First-principles data

r²SCAN predicts that Nb2WO6 (space group P42/mnm) has a contrast of the reflectance between polarisations at 633 nm of 46 points.

r2SCAN+rVV10 gives NO2F (space group Cmcm) a formation energy of -0.54 eV per atom.

r²SCAN predicts that intermetallic CaMg6Zn3 (space group P63mc) has a ratio of the second-greatest to the greatest of the three principal plasma energies of 0.94, a share of sunlight that a flat surface absorbs of 18 %, a transmittance of daylight through a film 10 nm thick of 24 %, a plasmonic quality −ε1/ε2 at 300 nm of 2.46, a reflectance at 300 nm of 77 % and a contrast of the reflectance between polarisations at 300 nm of 2 points.

r2SCANh gives Al2GeTe (space group I-42d) an electronic permittivity of 9.57, a lowest optical vibration at Γ of 79 cm⁻¹ and a highest vibration at Γ, with the longitudinal shift of 407 cm⁻¹.

r²SCAN predicts that LaScSiO (space group P4/nmm) has a formation energy of -1.84 eV per atom.

PBEsol, with the gap widened to HSE06's predicts that the mercury beryllium selenide HgBeSe2 (space group I-42d) (carriers: electrons) has an electronic permittivity with the gap widened to HSE06's of 7.5 and a static permittivity with the gap widened to HSE06's of 14.1.

r²SCAN predicts that the (113) surface of AlCl3 (space group Fddd) has a surface energy of 0.12 J/m².

optB86b-vdW predicts that Nb4As3Te2 (space group R3m) has a volume of 20.4 Å³ per atom.

GGA-PBEsol predicts that DyNbB4 (space group P6/mmm) has a bulk modulus of 234 GPa.

HSE gives MgCdO2 (space group R-3m) a computed least direct gap of 3.42 eV.

isotropic Eliashberg theory in r2SCAN predicts that intermetallic SrAlSn (space group P3m1) has a superconducting temperature by isotropic Eliashberg theory in r2SCAN of 1.5 K.

r2SCAN+rVV10 gives the (100) facet of lanthanum indium selenide LaInSe2 (space group Fd-3m) a surface energy of 0.44 J/m².

r²SCAN gives the calcium tantalum oxide CaTa6O12 (space group Imm2) a width of the hyperbolic range of photon energy of 0.06 eV, a chroma C* of 6, a lightness L* of 53, a redness a* of -6, a yellowness b* of 1 and a least plasma energy over polarisations of 1.04 eV.

r²SCAN predicts that the bismuth cadmium oxide BiCdO3 (space group R3) has a bulk modulus of 116 GPa.

HSE gives SrLa2Se2S2 (space group Pnma) a formation energy of -2.29 eV per atom.

GGA-PBEsol gives intermetallic Yb4Bi3 (space group I-43d) a shear modulus of 27 GPa and a Young's modulus of 68 GPa.

r2SCAN+rVV10 predicts that the cesium rubidium potassium antimonide CsRbKSb (space group F-43m) has a net magnetic moment of 0.00 μB per atom.

r2SCAN+rVV10 predicts that the magnesium indium phosphide MgIn2P4 (space group I-42d) has a net magnetic moment of 0.00 μB per atom.

r²SCAN predicts that intermetallic LiMnAu6 (space group Fm-3m) has a shear modulus of 21 GPa and a Young's modulus of 60 GPa.

r2SCAN's bands fitted to HSE06's (with spin-orbit coupling) gives Sn2Ge3Te5 (space group R3m) (temperature: 600, bands: hse06, carriers: electrons, doping: 19) a band gap of the bands used, in HSE06 with spin-orbit coupling of 0.44 eV.

r²SCAN predicts that Cu4MgZnGe2O8 (space group P2/m) (temperature: 300) has a lattice thermal conductivity in its best direction at 300 K by the Boltzmann equation in r2SCAN of 22.95 W/(m K), a mean lattice thermal conductivity with one isotope of each element at 300 K by the Boltzmann equation in r2SCAN of 15.38 W/(m K), a share of the heat-carrying phonons' scattering that is by four-phonon collisions at 300 K by the Boltzmann equation in r2SCAN of 14.0 %, a free path beyond which half of the heat is carried at 300 K by the Boltzmann equation in r2SCAN of 145.7 nm, a lattice thermal conductivity along a at 300 K by the Boltzmann equation in r2SCAN of 11.05 W/(m K) and a lattice thermal conductivity along b at 300 K by the Boltzmann equation in r2SCAN of 11.38 W/(m K).

r2SCAN+D4 predicts that the (0001) surface of PtTe2 (space group P-3m1) has a work function of 4.44 eV. As measured, PtTe2 (1T, P-3m1) has a work function of 4.65 eV (single crystal, (001) face, ultraviolet photoelectron spectroscopy).

r2SCAN+rVV10 predicts that Na4CdP2 (space group P21/m) has a shear modulus of 17 GPa and a Young's modulus of 42 GPa.

perturbation theory (r2SCAN) predicts that the magnesium mercury telluride MgHgTe2 (space group R3m) has an electronic permittivity, as AMSET was given it of 8.4.

r2SCAN+rVV10 gives MgIn2As2Se2S2 (space group P-3m1) a volume of 24.9 Å³ per atom.

Boltzmann equation in the hybrid HSE06 gives zinc-blende MgS (temperature: 800) a mean width of the phonons, as a share of their frequency, at 800 K by the Boltzmann equation in HSE06 of 3.32 %.

vdW-DF3-opt2 gives the hafnium tungsten telluride HfWTe2 (space group P21/m) a volume of 24.8 Å³ per atom.

Boltzmann equation in PET-OMat, on a structure that the potential relaxed and DFT didn't gives Mn2ClF3 (space group P4/m) (temperature: 300) a mean lattice thermal conductivity at 300 K by the Boltzmann equation in a learned potential of 2.66 W/(m K), a lattice thermal conductivity in its best direction at 300 K by the Boltzmann equation in a learned potential of 5.10 W/(m K), a lattice thermal conductivity in its worst direction at 300 K by the Boltzmann equation in a learned potential of 1.44 W/(m K), a ratio of the best direction's lattice thermal conductivity to the worst's at 300 K by the Boltzmann equation in a learned potential of 3.56, a mean lattice thermal conductivity with one isotope of each element at 300 K by the Boltzmann equation in a learned potential of 2.66 W/(m K) and a mean width of the phonons, as a share of their frequency, at 300 K by the Boltzmann equation in a learned potential of 3.88 %.

r²SCAN predicts that a (213)-oriented intermetallic RuBe3 surface (space group I4/mmm) has a work function of 4.67 eV.

G0W0@r2SCAN (with r2SCAN's spin-orbit coupling added) predicts that 2H-MoSe2 has a computed least direct gap by G0W0 with spin-orbit coupling of 1.70 eV and a computed excess of the least direct gap over the band gap by G0W0 with spin-orbit coupling of 0.36 eV.

r²SCAN predicts that the strontium gold silicide Sr8Au3Si12 (space group Cmm2) has a formation energy of -0.62 eV per atom.

HSEsol gives the vanadium oxide VO (space group P63/mmc) a net magnetic moment of 0.00 μB per atom.